triclinic CrMn2SbO6 (space group P-1) was studied in r2SCAN+U, where its theoretical VBM–CBM gap equals 1.76 eV. monoclinic SrSiN2 (space group P21/c) was studied in a calculation of Ce³⁺'s light (PBEsol ΔSCF and a learned potential's force constants), where its spectral width of each of the two Ce³⁺ luminescence bands at room temperature equals 302 meV. orthorhombic Al2MoTiSi2 (space group F222) was studied in r²SCAN, where its bulk modulus B equals 156 GPa. hcp elemental ruthenium (space group P63/mmc) was studied in r²SCAN, where its volume per atom equals 13.5 Å³ per atom. In experiments on it, the volume is 13.57 Å³/atom (diffraction). Within GW (G₀W₀@r2SCAN), InGaTe2 (space group Pnnm) (start: r²SCAN) is found to have a theoretical VBM–CBM gap of 1.74 eV. Within r²SCAN, tetragonal Al4Os4Ba (space group P4/nmm) is found to have a density ρ of 10.66 g/cm^3, a signed distance to the hull of all other phases (positive above) of 182 meV per atom, a cohesive energy per atom of 5.67 eV atom⁻¹ and a density of states at the Fermi level of 0.62 per eV per atom. Within r²SCAN, the (10-1) surface of Ga2GeO5 (space group C2/c) is found to have a surface energy per unit area of 1.19 J/m². monoclinic Zr2CeCN2 (space group C2/m) was studied in GGA-PBEsol, where its average surface energy γ_avg of the Wulff particle equals 1.27 J/m², its proportion of the equilibrium particle surface occupied by the dominant facet type equals 59 %, its equilibrium morphology flatness equals 1.41, its elongation of the equilibrium morphology equals 1.02, its sphericity of the Wulff shape equals 0.79 and its formation energy of a 5 nm nanoparticle equals -1.316 eV atom⁻¹. the (116) tetragonal Cu2ThGe2 surface (space group I4/mmm) was studied in r²SCAN, where its workfunction equals 3.90 eV. Within r²SCAN, tetragonal MgAs2 (space group I4122) is found to have a density ρ of 3.98 g/cm^3, a signed distance to the hull of all other phases (positive above) of 46 meV per atom and a cohesive energy per atom of 2.91 eV atom⁻¹. Within PET-MAD, on structures that it relaxed and DFT didn't, the (001) orthorhombic Tl2Pd13 surface (space group Fmmm) (remark: on (001), next to Pd) is found to have a dissociative adsorption barrier of gas-phase H2O (MLIP, on MLIP-relaxed structures) of 0.39 eV, a dissociation barrier of adsorbed H2O (MLIP, on MLIP-relaxed structures) of 0.85 eV, a MLIP transition-state energy for H2O dissociation on MLIP-relaxed structures of 0.39 eV and a machine-learned force field (MLFF) energy of side-by-side H2O dissociation products at MLFF-optimized geometries of -0.27 eV. Within r2SCAN+rVV10, hexagonal Sr4BaO5 (space group P63/mmc) is found to have a volume per atom of 17.6 Å³ per atom. LiFeVO4 (space group Pnma) was studied in r2SCAN+U, where its rigidity modulus equals 27 GPa and its Young's modulus equals 72 GPa. the (001) monoclinic Hf2KS4 surface (space group P21/m) was studied in GGA-PBEsol, where its workfunction equals 1.02 eV. Within r²SCAN, the (210) cubic Sr3B2N4 surface (space group Pm-3m) (remark: perhaps lowered by a distortion) is found to have a surface energy per unit area of 1.15 J/m². 2H-tungsten(IV) sulfide was studied in G₀W₀@r2SCAN (with r2SCAN's spin-orbit coupling added), where its theoretical minimum direct gap minus fundamental gap from G0W0 with spin-orbit coupling equals 0.56 eV. orthorhombic Pd6Ge2Bi (space group Pnma) was studied in r2SCAN+rVV10, where its formation energy from the elements equals -0.40 eV atom⁻¹. Sm2TaC2N (space group P-3m1) was studied in r²SCAN, where its bulk modulus B equals 193 GPa. triclinic Ti9Bi4O18 (space group P-1) (metal: Li) was studied in r²SCAN, where its reduction potential vs. Li equals 1.75 V and its Li capacity of the first reduction step equals 78 mAh/g. monoclinic Zr3GeO7 (space group C2/c) (start: r²SCAN) was studied in GW (G₀W₀@r2SCAN), where its theoretical VBM–CBM gap equals 4.17 eV. NaMgAlB26C6N20 (space group P3) was studied in HSE, where its theoretical minimum vertical gap between the valence and conduction bands equals 0.78 eV. monoclinic Ga2Y3CsTe4 (space group P2/m) was studied in r2SCAN+rVV10, where its bulk modulus B equals 26 GPa. monoclinic Pd5CoTe4 (space group C2) was studied in GGA-PBEsol, where its magnetic moment per atom equals 0.00 μB/atom. orthorhombic CuCl2 (copper dichloride) (space group Pnnm) was studied in r2SCAN+rVV10, where its density ρ equals 3.52 g/cm^3, its signed distance to the hull of all other phases (positive above) equals 6 meV per atom and its cohesive energy per atom equals 3.05 eV atom⁻¹. In experiments on CuCl2 (C2/m), the cohesive energy is 2.85 eV per atom (heats of formation). In experiments on CuCl2 (tolbachite, C2/m), the density is 3.4 g/cm³.